Sr4GeSeI2 [P2/m], on the lattice of Sr4GeTeI2 by HSE06 -> calculated VBM–CBM gap 0.76 eV
Ni6SiSb [P4/mmm] by HISS -> calculated VBM–CBM gap 0.00 eV
BaCo2As2 [Fmmm] by HSE06 -> calculated VBM–CBM gap 0.00 eV; vs observed: BaCo2As2 (I4/mmm): band gap 0 eV (a metal, no gap)
CsRbCaBrI3 [Imm2], on the lattice of CsRbCaClI3 by DD-RSH-CAM -> calculated VBM–CBM gap 6.44 eV